Computed values

r2SCAN+D4 run on CuSrLiCl3F3 [#1] (remark: not the ground state; doubtful: the cell and its end members may not have kept one structure) finished: alloy formation enthalpy from the P312 parent compounds LiSrCuF6 and LiSrCuCl6 = 4.464 meV/atom
DFT-HSE06 run on MnGe [P213] finished: density of states within about 0.2 eV of the Fermi energy = 0.372 states/eV per atom, spin polarization near EF = -14.40 %, maximum local spin moment = 4.107 μB; vs measured: ordered moment = 1.83 μB (B20 cubic, for Mn, 10 K, neutron powder diffraction)
r2SCANh+SOC run on Zn5Be2S5Te2 [#160] finished: calculated E_gap = 1.06 eV
SCAN+rVV10 run on TaRuAs [F-43m] finished: E_f = -0.57 eV atom⁻¹